DFT results

## 2H-tungsten ditelluride, 2D slab, 3 layers
MS2 results
electron affinity (EA): 3.78 eV

## NiCo5Fe6(010) (space group Cmmm, no. 65), 17.8 Å film
PBEsol results
electronic density of states near the Fermi level (within about 0.2 eV): 0.877 states/eV per atom
spin polarization around the Fermi energy: -63.61 %
maximum site-projected spin moment: 2.860 μ_B

## titanium dioxide(001) (space group Pnma, no. 62), 4.5 Å film
PBE results
valence band maximum below the vacuum level: 6.34 eV
experiment: TiO2 (P42/mnm): ionisation energy = 7.57 eV (single crystal, (001) face, UPS work function plus XPS valence-band edge)

## 3C-silicon carbide (space group F-43m, no. 216), neutral hydrogen interstitial defect (H_i), 54-atom cell, C-rich
LDA results
remark: doubtful: it includes the strain energy of another functional's geometry
E_f: 2.14 eV

## ordered AlP0.5Sb0.5(11-20) (space group R3m, no. 160), 16.6 Å film
PBE0@PBE results
valence band maximum below the vacuum level: 5.43 eV

## tin(0001) (space group P6_3/mmc, no. 194), 7.5 Å film, hydrogen-capped
r²SCAN results
computed energy band gap: 0.54 eV
experiment: bulk Sn (α, Fd-3m): band gap = 0.0 eV (0 K)

## AlGaIrRu (space group P4mm, no. 99)
PET-OMat-S (machine-learned potential) results
elastic constant C44: 101.3 GPa
Poisson's ratio ν_H in the Hill approximation: 0.289
longitudinal sound speed in the polycrystalline material: 5.451 km/s
transverse acoustic velocity v_T in polycrystalline form: 2.971 km/s
Debye temperature from elastic constants: 411.5 K

## SnPtCdLi (space group F-43m, no. 216), neutral tin antisite on the platinum site (Sn_Pt), 32-atom cell
LDA results
electronic density of states near the Fermi level (within about 0.4 eV): 0.261 states/eV per atom

## Ni3CoSi8 (space group C2/m, no. 12), zinc replacing nickel (Zn_Ni) (site 2 of 2), 1 in 9
rSCAN results
remark: doubtful: it includes the strain energy of another functional's geometry
substitution energy E_sub: 3.43 eV

## AlCuLi2As2 (space group R3m, no. 160)
PW91 results
electronic density of states near the Fermi level (within about 0.2 eV): 0.059 states/eV per atom

## CrAuS2 (space group R-3m, no. 166), neutral sulfur monovacancy (V_S), 32-atom cell
PBEsol results
mean outward NN displacement Δr around the defect: -0.467 Å
displacement d_max of the most displaced host atom: 1.826 Å

## BiNbLi2O6 (space group R3, no. 146), zirconium replacing bismuth (Zr_Bi), 1 in 4
LDA results
remark: doubtful
total spin moment per cell: 0.998 μ_B

## In3As2Sb (space group P3m1), neutral In-on-As antisite (site 1 of 2), 24-atom cell
PBEsol results
computed HOMO-LUMO gap: 0.000 eV

## Sn2AsBr (space group Pmn2_1, no. 31)
rev-vdW-DF2 results
Hill shear modulus: 14.71 GPa
VRH-averaged elastic modulus E: 36.21 GPa
Poisson's ratio ν_H in the Hill approximation: 0.231

## hexagonal sodium phosphide(0001), 4.4 Å film
PBE results
electron affinity (EA): 2.14 eV

## Hg2MgN2 (space group P-3m1, no. 164), neutral nitrogen monovacancy (V_N), 35-atom cell
r²SCAN results
electronic density of states near the Fermi level (within about 0.4 eV): 0.336 states/eV per atom

## ordered Zr0.5Ti0.5N (space group P4/mmm, no. 123)
PBEsol results
volume: 10.8 Å³ per atom

## CuCo (space group P2/m, no. 10)
MEAM (force field) results
volume: 11.6 Å³ per atom

## Ni3Fe, (111) film, about 10 Å thick, with Pd for the outermost Ni
revPBE results
workfunction: 4.86 eV

## SnSi2Ge3 (space group C2, no. 5)
GFN1-xTB (tight binding) results
volume: 24.6 Å³ per atom

## NaTl-type ZnLi(111), 10.7 Å film
PET-MAD-S 1.6 (machine-learned potential) results
E_surf: 0.67 J m⁻²

## ordered GaP0.8Sb0.2(100) (space group Imm2, no. 44), 6.0 Å film
HSE06@PBE results
computed direct band gap: 1.190 eV

## ordered InP0.5Sb0.5, slab model of the (11-20) surface, about 9 Å thick ({110} on the underlying cubic axes), with As for the outermost Sb
PBEsol results
computed energy band gap: 0.91 eV

## ordered CoGe0.5Si0.5(100) (space group P2_1, no. 4), 9.0 Å film
PBEsol results
workfunction: 4.59 eV